Task: estimate the DFT (PBEsol) result for Al7P5Sb2 in R3m.
Answer: incompressibility 74 GPa

Q: What does PET-OMAD-S (machine-learned potential) give for monoclinic InGaAlAs3 in Cm?
A: The incompressibility is 60 GPa.

Task: estimate the PET-OMat-S (machine-learned potential) result for trigonal Ca2Zn3 in P-3m1.
Answer: incompressibility 27 GPa

Task: estimate the MACE-MPA-0 (machine-learned potential) result for hexagonal VNbC2 in P-6m2.
Answer: incompressibility 207 GPa

Task: estimate the MACE-MPA-0 (machine-learned potential) result for tetragonal Mo2PtRh in I4/mmm.
Answer: incompressibility 283 GPa

Q: What does PET-MAD-S 1.6 (machine-learned potential) give for triclinic ordered CuAl0.5Ga0.5S0.5Te1.5 in P1?
A: The incompressibility is 58 GPa.

Task: estimate the PET-OMat-S (machine-learned potential) result for MgInGaTe4 in I-4.
Answer: incompressibility 22 GPa

Task: estimate the PBEsol+D3(BJ) result for tetragonal RbNa2BN2 in I4/mmm.
Answer: incompressibility 53 GPa

Q: What does PET-OMAD-S (machine-learned potential) give for half-Heusler titanium nickel tin?
A: The incompressibility is 125 GPa.
In experiments on it, the bulk modulus is 124.9 GPa.

Task: estimate the SevenNet-l3i5 (machine-learned potential) result for rhombohedral ordered In0.6Ga0.4P0.4Sb0.6 in R3m.
Answer: incompressibility 38 GPa

Task: estimate the DFT (PBEsol) result for monoclinic SrTaP2O8 in C2/m.
Answer: incompressibility 69 GPa

Task: estimate the DFT (r2SCAN) result for monoclinic Mg6Ga3Si2Ge in C2.
Answer: incompressibility 62 GPa

Task: estimate the PET-OMAD-S (machine-learned potential) result for NiB in Cmcm.
Answer: incompressibility 271 GPa

Q: What does PET-MAD-S 1.6 (machine-learned potential) give for trigonal Ti2Sn3C5 in P3m1?
A: The incompressibility is 141 GPa.

Task: estimate the DFT (PBEsol) result for cubic Hf2MnRu in Fm-3m.
Answer: incompressibility 192 GPa

Q: What does N12 give for Hf2Ge2SeS in P4mm?
A: The incompressibility is 132 GPa.